Computed values

## trigonal GaB2P2Sb (P3m1, No. 156), substitutional As on the P site (As_P) (next to 3 B and 1 Ga), 1 out of 8
BLYP results
computed widest gap near the Fermi level: 0.349 eV
computed gap between filled and empty levels: 0.349 eV

## rhombohedral Y3ScO6 (R-3, No. 148)
evGW@r2SCAN results
computed widest gap near the Fermi level: 6.703 eV
computed gap between filled and empty levels: 6.703 eV

## trigonal NaLiBe2P2 (P-3m1, No. 164), substitutional Au on the Be site (Au_Be), 1 out of 8
HSE06 results
computed widest gap near the Fermi level: 1.017 eV
computed gap between filled and empty levels: 0.000 eV

## Cd6ZnSe3Te4 (Cm), Sb substituting for Te (site 3 of 4), 12.5% Sb
r2SCAN results
computed widest gap near the Fermi level: 0.658 eV
computed gap between filled and empty levels: 0.000 eV

## triclinic RbAuS2O8 (P-1, No. 2), neutral O-site vacancy (V_O) (site 2 of 4), simulation box of 36 atoms
r2SCAN50 results
computed widest gap near the Fermi level: 6.625 eV
computed gap between filled and empty levels: 6.625 eV

## rhombohedral CaTiF6 (R-3, No. 148)
PBEsol results
computed widest gap near the Fermi level: 4.846 eV
computed gap between filled and empty levels: 4.846 eV

## tetragonal GeS2 (P42/nmc, No. 137), substitutional Se on the S site (Se_S), 1 out of 16
HSE06+D3(BJ) results
computed widest gap near the Fermi level: 1.989 eV
computed gap between filled and empty levels: 1.989 eV
experimental value: undoped GeS2 (amorphous): optical gap = 3.07 eV (298 K, Tauc gap)

## Sr2CuCrO3S (P4/nmm), Ni substituting for Cu, 25% Ni
HSEsol results
remark: doubtful: the run may have ended in a false, metastable or unconverged electronic or spin state
computed widest gap near the Fermi level: 1.011 eV
computed gap between filled and empty levels: 0.000 eV

## HfSnS2Se2 (C2/m)
r2SCAN+D3(BJ) results
computed widest gap near the Fermi level: 0.961 eV
computed gap between filled and empty levels: 0.961 eV

## orthorhombic In2AlP3 (C2221, No. 20), neutral In-on-Al antisite defect (In_Al), simulation box of 24 atoms
r2SCAN results
computed widest gap near the Fermi level: 1.764 eV
computed gap between filled and empty levels: 1.764 eV

## Zn8S3Te5 (Pm), neutral Zn vacancy (site 7 of 8), 32-atom cell
r2SCAN results
computed widest gap near the Fermi level: 1.465 eV
computed gap between filled and empty levels: 0.000 eV

## SrBi2Al2O7 (R32), neutral Bi vacancy, 48-atom cell
r2SCAN+D3(BJ) results
remark: doubtful
computed widest gap near the Fermi level: 2.462 eV

## high-pressure clinoenstatite (MgSiO3), substitutional C on the Si site (C_Si), doped with 12.5% carbon
MGGAC results
computed widest gap near the Fermi level: 6.079 eV
computed gap between filled and empty levels: 6.079 eV
experimental value: undoped MgSiO3 (enstatite, Pbca): band gap = 8.8 eV (300 K, normal-incidence specular reflectance)

## rhombohedral CsScS2 (R-3m, No. 166)
TPSSh results
computed widest gap near the Fermi level: 2.390 eV
computed gap between filled and empty levels: 2.390 eV

## NaBiHf2O6 (C2/m)
HSE06 results
computed widest gap near the Fermi level: 4.333 eV
computed gap between filled and empty levels: 4.333 eV

## Li4Ca3Si2N6 (C2/m), neutral Li vacancy, 30-atom cell
PBEsol results
computed widest gap near the Fermi level: 2.523 eV
computed gap between filled and empty levels: 0.000 eV

## Ti3SiO8 (Pm), Bi substituting for Ti (site 3 of 3), 1 in 6
HSE06 results
computed widest gap near the Fermi level: 1.467 eV
computed gap between filled and empty levels: 1.135 eV
net spin moment of the cell: 1 μB
largest spin moment on one atom: 0.169 μB

## monoclinic Ni2V2O7 (C2/m, No. 12), substitutional S on the O site (S_O) (2-fold site), 1 out of 21
PBEsol results
remark: doubtful
computed widest gap near the Fermi level: 0.265 eV

## triclinic FeAsO4 (P-1, No. 2), neutral O-site vacancy (V_O) (site 2 of 4), simulation box of 36 atoms
DD-r2SCANH results
computed widest gap near the Fermi level: 3.394 eV
computed gap between filled and empty levels: 3.394 eV
net spin moment of the cell: 0.000 μB
largest spin moment on one atom: 4.133 μB

## monoclinic Cd3Zn2SSe4 (Cm, No. 8), neutral Se-site vacancy (V_Se) (next to 3 Cd and 1 Zn), simulation box of 30 atoms
DD-PBE0 results
computed widest gap near the Fermi level: 1.696 eV
computed gap between filled and empty levels: 1.696 eV

## 6H-Ba4Ta2O9 (P63/m, No. 176), substitutional Br on the O site (Br_O) (4-fold site), 1 out of 18
HSEsol results
computed widest gap near the Fermi level: 3.479 eV
computed gap between filled and empty levels: 1.673 eV
net spin moment of the cell: 1 μB

## cubic Ca6ZrSe8 (Fm-3m, No. 225), neutral Ca self-interstitial (Ca_i), simulation box of 30 atoms
AM05 results
remark: doubtful: the moment doesn't fit the electron count, so bands are partly filled on this k-mesh
computed widest gap near the Fermi level: 1.232 eV
computed gap between filled and empty levels: 0.000 eV

## ilmenite-type ZnSnO3 (R-3), Cr substituting for Sn, 1 in 8
HSE06 results
computed widest gap near the Fermi level: 2.594 eV
computed gap between filled and empty levels: 2.594 eV
net spin moment of the cell: 2 μB
largest spin moment on one atom: 1.783 μB
experimental value: undoped ZnSnO3 (R-3): band gap = 3.7 eV (powder, optical absorption)

## monoclinic CdHgZn3Te5 (Cm, No. 8)
mBEEF results
computed widest gap near the Fermi level: 0.617 eV
computed gap between filled and empty levels: 0.617 eV